DFT results

Formula; Space group; Case; Functional; Calculated smallest direct gap [eV]; measured
Cd3SeTe2; Imm2, no. 44; -; HSE06@PBE; 1.271; -
β-germanium nitride; P63/m, no. 176; -; DFT-PBEsol; 2.133; -
ScBiSeTe2; -; two-dimensional (2D) nanosheet; HSE03; 1.431; -
AlInBN3; P3m1, no. 156; -; DFT-PBEsol; 1.048; -
AlGa4P5; Cm, no. 8; -1% biaxial strain in the (001) plane; WC; 1.841; -
Zn3SSeTe; P3m1, no. 156; -1.5% biaxial strain in the (0001) plane; GW (G0W0@PBE); 0.781; -
Ti2N2O; I4/mmm; -; DFT-HSE06; 2.064; -
Ga3InN4; Pm, no. 6; +2% uniaxial strain along [010]; HSE06@PBE; 1.952; In0.25Ga0.75N (alloy, wurtzite, P63mc): band gap 2.71 eV (film, spectroscopic ellipsometry)